Calculated properties

We ran PBEsol on HSE06 geometries on Au_{Ge} in rutile germanium(IV) oxide (charge -1, spin 1, about D2h symmetry, nucleus: Ge with 6 O at 1.81 to 1.92 Å, 3.47 Å from the atom with the most spin, mean of 4 alike) and found that its germanium-73 quadrupole coupling constant (QCC) is 28.4 MHz and its atomic spin population (Voronoi partitioning) is 0.007 electrons. When a surface O atom (bonded to Hf, and to N of the adsorbate; 0.4 Å above the adsorbate-free surface's top heavy atom; one of 2 alike) beside reacted NF3 (split into N (on O) and 3 × F (on Hf)) on bare (001) surface of monoclinic HfO2 (adsorbate coverage of 0.95 per nm²) is calculated with HSE06 ΔSCF on r2SCAN+rVV10 geometries (remark: its lab check passed, but had no case like this; the surface is metastable, as it has a lower form; other products may be lower; less sure, as electrons probably drifted into a level that the hole pulls down), the O 1s BE (vs. E_vac of the adsorbate-free surface, one-point calibration to experiment) is 538.65 eV and the O 1s core-level shift with respect to the substrate line is 2.60 eV. When Y_{Hf}-Ta_{Hf} in ordered Hf0.5Zr0.5O2 (space group Pc, no. 7) (polar orthorhombic phase, Hf and Zr in alternate (001) planes, charge +1, spin 1/2, about C1 symmetry, nucleus: Ta with 7 O at 1.93 to 2.20 Å, part of the defect, 4.32 Å from the atom with the most spin) is calculated with r2SCAN on HSE06 geometries (remark: transition-metal guests' couplings missed their lab check; a lower, rearranged state exists; the isotropic part lacks core polarization; in a test radical the isotropic part was over 25% off the all-electron value), the dipolar hyperfine coupling constant of ¹⁸¹Ta (T in A∥ = a_iso + 2T) is 0.43 MHz. We ran binary-encounter-Bethe (BEB) theory on G0W0 levels//ωB97X-D3(BJ) on gaseous MoMe5 (name: pentamethylmolybdenum) (remark: not checked against measurements) and found that its electron-impact TICS at 50 eV is 23.2 Å², its electron-impact TICS at 70 eV is 24.0 Å², its electron-impact TICS at 100 eV is 23.0 Å², its electron-impact TICS at 200 eV is 17.8 Å², its electron-impact TICS at 500 eV is 10.3 Å² and its electron-impact TICS at 1000 eV is 6.19 Å². When an Sb atom dissolved interstitially in amorphous La2O3 (average of the lowest-energy sites of the cells) is calculated with r2SCAN+rVV10 on r2SCAN geometries (remark: not checked against measurements; a learned potential made the glass; charge or spin leaves the guest in some cells; an electronic state is unsure; a charge between them is left out, as it didn't stay on the guest), the (+5/+3) level relative to the valence band maximum is 0.76 eV. When one impact of a neutral 50 eV Ar atom on adsorbate-free Mo(110) (incidence ⊥ surface, two top-layer Mo atoms 1.56 and 1.68 Å off the incident axis, slab T = 0 K, depth from the top host atom (+ below, − above)) is calculated with r2SCAN molecular dynamics (remark: one trajectory, not a mean), the instantaneous penetration depth of the projectile at 134 fs is -3.82 Å. We ran r2SCAN+rVV10 on the band of the Ga-O stretch of OH bonded to Ga (one mode per cell) at the reacting site before the step O-SiH2(NEt2)* + H2O → O-SiH2(OH)* + HNEt2 (earlier: SiH2(NEt2)2 binds at O-H and loses NEt2 as HNEt2) on amorphous InGaZnO4 with a surface OH density of 6.9 nm⁻² (1.2 nm² supercell) (remark: such values missed their lab check in r2SCAN+rVV10; one small patch, and a learned potential made the glass) and found that its harmonic wavenumber is 619 cm⁻¹. When S trapped at a vacancy of Sc in ScAl (space group Pm-3m) is calculated with DFT (r2SCAN) (remark: not checked against measurements), the base-10 logarithm of the number of vacancies per host atom needed to bind half of the sulfur atoms at 100 °C is -8.5, the base-10 logarithm of the number of vacancies per host atom needed to bind half of the sulfur atoms at 400 °C is -5.4 and the base-10 logarithm of the number of vacancies per host atom needed to bind half of the sulfur atoms at 800 °C is -3.9. We ran RPBE on rescaled r2SCAN geometries on a freestanding 1.12 nm thick membrane with (111) surface orientation, made of ruthenium monoaluminide (space group Pm-3m, no. 221) (ordered array of 6.5 fluorine adatoms per nm² on the upper face of 13 atomic layers ending in aluminum on both sides) (remark: this method missed its lab check on elements' work functions) and found that its work function Φ averaged over both faces is 4.90 eV. When H3PO4 attack on a Si(OH)2F-OSi(OH)3 cluster representing SiO2 with Si–O bond rupture in aqueous medium (no added explicit water, 1 mol L⁻¹ etchant, associative reaction path) is calculated with r2SCAN-D4/SMD//B3LYP-D4 (remark: this method missed its lab check; the change with temperature is unreliable), the log10 of the pseudo-first-order Eyring rate constant per bond in s⁻¹ at 80 °C and 1 mol/L etchant is 3.4 and the log10 of the pseudo-first-order Eyring rate constant per bond in s⁻¹ at 160 °C and 1 mol/L etchant is 3.3. We ran r2SCAN-D4//ωB97X-D3(BJ) on the gas-phase protolysis Rh(CH2CHCH2)(CO)2 + CH3CH2OH → Rh(CH3CH2O)(CO)2 + CH3CHCH2 (remark: the same calculation in ωB97M-V missed its lab check on activation energies; the saddle lies below the separated products) and found that its enthalpy of the singlet transition state relative to the separated reactants at 298 K is 25.0 kJ mol⁻¹. We ran transition-state theory on rev-vdW-DF2//r2SCAN+rVV10 on the reaction O-H* + O-Nb(OEt)4* → (O)2Nb(OEt)3* + EtOH (later ligand exchange; following O-H* + Nb(OEt)5 → O-Nb(OEt)4* + EtOH; the grafted Nb is bonded to one O and one OH of the surface) on amorphous SiO2 with 4.1 OH per nm² (1.45 nm² cell) (remark: r2SCAN+rVV10 missed its lab check on barriers; one patch of a glass that a learned potential made; the products lie above the transition state) and found that its log10 of the barrier-crossing rate constant (k in s⁻¹) at 100 °C is 9.3, its log10 of the barrier-crossing rate constant (k in s⁻¹) at 200 °C is 9.9, its log10 of the barrier-crossing rate constant (k in s⁻¹) at 300 °C is 10.3 and its log10 of the barrier-crossing rate constant (k in s⁻¹) at 400 °C is 10.6. When a free-standing 5.08 nm thick (100) film of TiN (space group Fm-3m) (24 atomic layers) is calculated with RPBE on rescaled r2SCAN geometries, the DOS at EF is 0.434 states/(eV atom). When a single Ru adatom on Pt(111) under 1.5% of biaxial tension is calculated with DFT (PBEsol), the adatom–Pt bond length (shortest) at the lowest-barrier diffusion transition state is 2.38 Å, the saddle-point height over the outermost atom of the clean surface, lowest-energy hopping path is 1.68 Å, the QTAIM (Bader) charge at the saddle point of the lowest-barrier hop is 0.43 e and the unsigned Hirshfeld spin moment of the adatom in the transition state for the easiest hop is 2.24 Bohr magnetons. We ran ωB97M-V//ωB97X-D3(BJ) on the dissociation of gaseous TeH(NiPr2)⁺ into Te(NiPr2) and H⁺ (remark: not checked against measurements; the ion is at best metastable) and found that its E_diss at 0 K is 8.75 eV. When Ru diffusion along the Mo(110)/Ti-terminated TiN(111) coincidence interface (14:13 heterointerface supercell, azimuthal angle 0.8°, misfit strain of 0.2% and -2.7% accommodated in TiN) is calculated with DFT (PBEsol) (remark: the same calculation in r2SCAN missed its lab check; an idealized interface), the segregation energy from the energetically most favorable site in bulk molybdenum (negative if exothermic) is -0.59 eV. We ran DFT (r2SCAN) on Be on Al's site next to a vacancy of N in wurtzite AlN (space group P63mc) (in its lowest form at each charge) (remark: not checked against measurements) and found that its (+2/+1) level relative to the valence band maximum is 0.94 eV, its pressure coefficient of the (+2/+1) transition level relative to the valence band maximum is -28 meV/GPa and its pressure coefficient of EC − ε(+2/+1) is 70 meV/GPa. We ran HSE06-D3(BJ)//r2SCAN+rVV10 with a ωB97M-V cluster correction on the etch step (*Ge)(*GeH)2Ge• + SF4(g) → (*Ge)(*GeH)2GeF + SF3(g) (the dangling bond taking F from SF4) on Ge(110), with one H on each top Ge atom (1.36 nm² cell) (remark: not checked against measurements) and found that its adsorption energy ΔE_ads of the unreacted species (more negative = more strongly bound) is -0.15 eV. When a surface Ga atom (bonded to 3 O, and to Cl of the adsorbate; 0.3 Å below the adsorbate-free surface's top heavy atom; one of 5 alike) beside reacted TaCl5 (split into Cl4Ta (on Ga and O) and Cl (on Ga)) on bare β-Ga2O3 (010) surface (adsorbate coverage of 0.73 per nm²) is calculated with r2SCAN+rVV10 (remark: the surface is metastable, as it has a lower form; other products may be lower), the minimum Ga–O bond length is 1.77 Å, the longest Ga–O bond length is 1.91 Å and the length of the Ga-Cl bond to the adsorbed species is 2.26 Å. When antipolar orthorhombic (Pbca) ZrO2 co-doped with 3.12 cat.% Sr and 6.25 cat.% Nb (cell and ions relaxed to zero stress, single Zr29Nb2SrO64 SQS cell) is calculated with HSE06 on r2SCAN+rVV10 geometries (remark: not checked against measurements), the highest occupied electronic level measured from that of the polar Pca2_1 structure, with energies lined up at the anions is -0.02 eV and the CBO with respect to the polar Pca21 phase, aligned at the anions is -0.01 eV. We ran harmonic transition-state theory on rev-vdW-DF2 on the reaction TiBr4* + Al* → TiBr3* + AlBr* on Al-terminated γ-TiAl(110) precovered with 17.5 Al per nm² (1.37 nm² surface supercell) (remark: this method missed its lab check on clean surfaces' barriers; may be too fast, as any rise to the separated fragments isn't counted) and found that its log10 of the forward rate constant in s⁻¹ at 200 °C, per site at unit coverages is 8.7, its log10 of the forward rate constant in s⁻¹ at 300 °C, per site at unit coverages is 9.5 and its log10 of the forward rate constant in s⁻¹ at 400 °C, per site at unit coverages is 10.0. We ran harmonic transition-state theory on r2SCAN+rVV10//rev-vdW-DF2 on the reaction RhCp(CO)2* → RhCp(CO)* + CO* on Rh(100) (remark: the same calculation in rev-vdW-DF2 missed its lab check on barriers; an adsorbate's ring lies on the surface, and has nearly left its metal) and found that its log10 of the forward rate constant in s⁻¹ at 200 °C is 11.5, its log10 of the forward rate constant in s⁻¹ at 300 °C is 11.8 and its log10 of the forward rate constant in s⁻¹ at 400 °C is 11.9. When a surface Ta atom (bonded to 10 Ta, and to 2 C of the adsorbate; 0.1 Å above the adsorbate-free surface's top heavy atom) beside intact adsorbed HfCp(NMe2)3 on bare Ta(110) slab (adsorbate coverage of 0.81 per nm²) is calculated with r2SCAN+rVV10 (remark: partly dissociated, with a bond stretched by over 18%), the shortest Ta-Ta bond distance is 2.80 Å, the longest Ta–Ta bond is 3.43 Å, the minimum substrate–adsorbate bond length d(Ta–C) is 2.56 Å and the distance from Ta to its farthest bonded C neighbour in the adsorbate is 2.63 Å. When perovskite NaTaO3 ((111) film at +2% biaxial strain, space group P21/c, pseudocubic axes a ≤ b ≤ c) is calculated with r2SCAN+rVV10 (remark: this method missed its lab check; its force constants are noisier than usual; r2SCAN+rVV10 missed a lab check of how strain shifts anatase's soft mode; the soft mode is very sensitive to the pseudopotentials), the a-axis soft-mode frequency is 74 cm⁻¹, the soft-mode frequency along the b axis is 74 cm⁻¹, the ω_soft (E ∥ c) is 54 cm⁻¹, the fraction of the a-axis ionic permittivity due to the soft mode is 0.51, the soft-mode dielectric strength normalised to the sum over all polar phonons (E ∥ b) is 0.51 and the c-axis soft-mode contribution normalized to the c-axis ionic dielectric constant is 0.32. When aqueous-phase H2PO4⁻ attack cleaving the Ti–N linkage of the Ti(OH)3-NHTi(OH)3 cluster representing an oxidized titanium nitride surface (3 extra explicit H2O, [etchant] = 1 M, incoming ligand coordinates to the metal first) is calculated with ωB97M-V/SMD//B3LYP-D4 (remark: this method missed its lab check; includes the metal's uptake of water; the metal may hold too few waters; forms with a further bridge, which can be much lower, were left out), the G(reactant complex) − G(separated reactants) at 25 °C is -34.9 kJ mol⁻¹, the G_rel of the 1st TS (forming Ti–O bond, 25 °C, zero at separated reactants) is -21.9 kJ mol⁻¹, the Gibbs energy change at 25 °C from the separated reactants to the first intermediate (bond uncleaved, metal bearing a new group other than water) is -71.5 kJ mol⁻¹, the free energy of the second transition state (formation of the Ti–O bond) relative to the isolated reactants at 25 °C is -35.2 kJ mol⁻¹, the Gibbs free energy of the second intermediate (bond intact, new non-water ligand on the metal) relative to the separated reactants at 25 °C is -66.7 kJ mol⁻¹ and the TS3 free energy vs. free reactants (Ti-N bond rupture, 25 °C) is -37.6 kJ mol⁻¹. When a Ga atom (bonded to 4 O at 1.80 to 1.88 Å) (the lower in coupling of 2 such) in amorphous Ga-Zn oxide (Ga:Zn = 1:1) (defect-free, quenched sample 7) is calculated with DFT (r2SCAN) (remark: such values missed their lab check; a learned potential made the glass), the quadrupole interaction constant C_Q of the ⁷¹Ga nucleus is -19.3 MHz and the quadrupole asymmetry parameter η is 0.75. When Mo2C (space group Pbcn) (ζ-Fe2N-type structure, axes a < c < b) is calculated with DFT (r2SCAN), the cell parameter a is 4.722 Å, the b lattice parameter is 6.053 Å and the c-axis lattice parameter is 5.211 Å. Measurements on it find a = 4.731 Å (powder XRD, on the paper's own axes). When the etch step COF2(g) → COF (on 1 Ge and 1 Si) + F (on 1 Si) (COF2 breaking its C-F bond) on clean, dimer-reconstructed Si0.5Ge0.5(100) with buckled dimers in a p(2×2) cell (1.22 nm² supercell) is calculated with r2SCAN+rVV10 (remark: not checked against measurements; one random arrangement of the alloy; the path starts from an adduct; the saddle covers only a later part of the step; the saddle covers only part of the step), the activation energy of the reverse reaction is 1.93 eV. We ran LAK on r2SCAN geometries on an O atom (bonded to 3 In and 1 Zn; 2.81 Å from the defect) (the higher in coupling of 2 such) at an O vacancy with one H 4.1 Å away (charge +1; as H on metal; the missing O was bonded to 4 In; the metals nearest to the vacant site are In at 2.2 Å, In at 2.3 Å, In at 2.5 Å, In at 2.7 Å and Zn at 2.9 Å) in amorphous In-Zn oxide (In:Zn = 5:1) (remark: such values missed their lab check; a learned potential made the glass; the sign means little, as η is near 1) and found that its oxygen-17 quadrupolar coupling C_Q is -1.44 MHz. We ran dielectric-dependent r2SCAN hybrid on r2SCAN geometries on interstitial Ni at the perfect 60° dislocation in Si (space group Fd-3m) (Burgers vector 1/2⟨110⟩, line along ⟨110⟩, glide plane (111), core structure: glide set, with a 5/7 ring and its core atoms paired along the line, one defect per 15.4 Å of line) (remark: the same calculation in r2SCAN missed its lab check) and found that its Eb to the dislocation (q = 0, Eb > 0 attractive) is 0.45 eV. When Pb_{Ga} in wurtzite gallium mononitride (charge 0, spin 1/2, about C3v symmetry, nucleus: N with 3 Ga at 1.92 Å and 1 Pb at 2.25 Å, with the most spin) is calculated with DD-PBE0 on HSE06 geometries, the isotropic ¹⁴N hfcc is 56.2 MHz, the ¹⁴N anisotropic hyperfine constant b (A∥ = a + 2b) is 9.70 MHz, the ¹⁴N nuclear quadrupole coupling constant is -0.07 MHz and the atomic spin population (Voronoi partitioning) is 0.188 electrons. We ran HISS on V_O in amorphous In-Sn-Zn-O (In:Sn:Zn = 4:1:1 at. ratio) (Fermi energy at EC, chemical potential set by ½O2) (remark: a learned potential made the glass; not checked against measurements) and found that its formation energy standard deviation among defect sites, charge +2 is 0.66 eV.